Computed values

## PtS2Cl2 [C2/m], +1.6% uniaxial strain along [010]
LAK results
calculated smallest direct gap: 0.952 eV

## In₂MgSeS₃ [No. 1], +2.4% uniaxial strain parallel to [100]
DFT-PBEsol results
calculated smallest direct gap: 1.640 eV

## AlGaIn₃As₅ [No. 160]
PBE0+SOC results
calculated smallest direct gap: 1.105 eV

## Zr₂Hf₂S₃Se₅ [No. 156], +1.5% equibiaxial strain in (0001)
HISS results
calculated smallest direct gap: 2.240 eV

## GaTlCs₂Cl₆ [No. 225]
evGW0@r²SCAN results
calculated smallest direct gap: 5.659 eV

## Cs4Pt2S2TeSe [Cm]
DFT (r2SCAN) results
calculated smallest direct gap: 1.551 eV

## Cs₂SeI₄ [No. 139], -1.5% equibiaxial strain in (001)
hybrid DFT (HSE06) results
calculated smallest direct gap: 2.379 eV

## AlTlBeSe₄ [No. 82]
DD-r²SCANH results
calculated smallest direct gap: 1.848 eV

## Au2ZnSnS4 [I-42m]
hybrid DFT (HSE06) results
calculated smallest direct gap: 0.382 eV
hole mass (harmonic mean over directions): 0.169 m_e

## tetragonal AgCsCl₂
PBEsol0 results
calculated smallest direct gap: 4.562 eV

## Cd₄MgS₅ [No. 119]
DFT (r2SCAN) results
calculated smallest direct gap: 1.881 eV

## PdSeO₄ [No. 15], +1.2% uniaxial strain parallel to [100]
hybrid DFT (HSE06) results
calculated smallest direct gap: 3.514 eV

## C₃BrN [No. 11]
r²SCAN+D3(BJ) results
calculated smallest direct gap: 3.874 eV

## CdZn3S4 [P-4m2]
hybrid DFT (HSE06) results
calculated smallest direct gap: 2.903 eV
observed: Cd0.25Zn0.75S (alloy, P63mc): band gap 3.2 eV (film, optical absorption)

## AgMgF₃ [No. 148]
hybrid DFT (HSE06) results
calculated smallest direct gap: 3.890 eV

## MgZnS2 [P3m1]
vdW-DF3-opt2 results
calculated smallest direct gap: 2.323 eV

## Ba2SnGeO6 [P21]
DD-PBE0 results
calculated smallest direct gap: 5.714 eV

## RhHfLiGe [No. 216]
DD-RSH-CAM results
calculated smallest direct gap: 2.467 eV

## AlAgO₂ [No. 33]
GW (G0W0@PBEsol) results
calculated smallest direct gap: 2.483 eV

## AgLaSeS [No. 156]
HSEsol results
calculated smallest direct gap: 2.721 eV
hole mass (harmonic mean over directions): 0.544 m_e
shear modulus (Hill average): 15.49 GPa
Young's modulus (Hill average): 42.68 GPa
elastic constant C11: 101.6 GPa
elastic constant C12: 40.16 GPa

## BaP₂O₆ [No. 162], fixed RaP₂O₆ cell
SCAN+rVV10 results
calculated smallest direct gap: 5.218 eV

## GeIBr₂ [No. 12], at 8 GPa
DFT (LDA) results
calculated smallest direct gap: 1.704 eV

## CsInTe2 [I-4m2]
DFT (r2SCAN) results
calculated smallest direct gap: 1.115 eV

## AlN [P42/mnm], +2% biaxial strain in the (110) plane, other dimensions held
DFT-PBEsol results
calculated smallest direct gap: 3.482 eV
observed: AlN (F-43m): smallest direct gap 5.93 eV (film, spectroscopic ellipsometry)